First-principles data

trigonal Al4PAs2Sb (11-20) (space group #156), film 4.1 angstroms in thickness | vdW-DF-cx | ionization potential 5.4 eV
orthorhombic SrBaF2I2 (space group #74) | PET-MAD-S 1.6 (machine-learned potential) (remark: doubtful: it relaxed to a cell whose proportions differ from the given one's by over 8%) | bulk modulus 27 GPa
rhombohedral lithium indium oxide (11-20) (space group #166), film 4.8 angstroms in thickness | r2SCAN | computed band gap 1.6 eV [lab value: bulk LiInO2 (tetragonal, I41/amd): band gap 4.0 eV (powder, UV-vis diffuse reflectance)]
tetragonal PbFI (space group #129), two-dimensional (2D) nanosheet, 1L | rev-vdW-DF2 | electron affinity 4.4 eV
monoclinic hafnium germanate (001) (space group #13), film 4.9 angstroms in thickness | HSEsol | ionization potential 7.0 eV
rhombohedral AlInS3 (space group #148), neutral vacant In site, 30 atoms per supercell | PBE | computed gap between filled and empty levels 0.000 eV
Sc3Ga2N5 (space group C2/m) | PBEsol | hole mass (harmonic mean over directions) 0.461 m_e | shear modulus (Hill average) 127.8 GPa | Young's modulus (Hill average) 318.9 GPa | Poisson's ratio (Hill average) 0.248 | longitudinal speed of sound in a polycrystal 8.404 km/s
Ca2In (space group Pnma), (010) surface, 8.0 Å film | WC (remark: doubtful) | density of states within about 0.2 eV of the Fermi level 0.937 states/eV per atom
indium tantalate, (001)-oriented slab, thickness of about 8 Å, with substitution of the outermost O by Se | HSE06@PBE | electron affinity 5.1 eV
rhombohedral calcium cyanamide (11-20) (space group #166), film 7.4 angstroms in thickness | PBE0@PBE | computed band gap 4.7 eV
monoclinic Bi4Sb4Te3Se3 (space group #8) | PBE | energy of formation -0.2 eV per atom
MoReS4, neutral S vacancy (next to 2 Mo and 1 Re) in a sheet, 36-atom cell | LDA | work function 4.7 eV
In2TeSe (space group R3m) | revPBE+D3 (remark: doubtful: the gap is so narrow that the bands may be crossed or inverted) | computed band gap 0.1 eV
B2 FeCo (space group #221) | WC | density of states within about 0.4 eV of the Fermi level 0.705 states/eV per atom | spin polarisation near the Fermi level -54.14 % | largest spin moment on one atom 2.802 μB [lab value: ordered moment 2.9 μB (for Fe, ordered alloy, neutron diffraction and magnetometer)]
In3P2As (space group P3m1), Zn substituting for In (next to 3 As and 1 P), 1 in 12 | PBE+D3(BJ) (remark: doubtful: it includes the strain energy of another functional's geometry) | substitution energy 0.5 eV
monoclinic ordered Hf0.25Ti0.75N (010) (space group #12), film 4.6 angstroms in thickness | MACE-MPA-0 (machine-learned potential) | surface energy 2.8 J/m²